First-principles data

formula & space group & theory & result & observed \\
\hline
AlSnO$_3$ & P$\bar{3}$1m, No. 162 & PET-MAD-S 1.6 (machine-learned potential) & elastic constant C44 24.74 GPa; Poisson's ratio (Hill average) 0.316; longitudinal speed of sound in a polycrystal 6.170 km/s; transverse speed of sound in a polycrystal 3.200 km/s; elastic Debye temperature 443.2 K & - \\
eta-AuSn$_4$ & Ccce, No. 68 & OFR2 & volume 24.9 Å³ per atom & AuSn4 (Aea2): volume 24.84 Å³/atom (diffraction) \\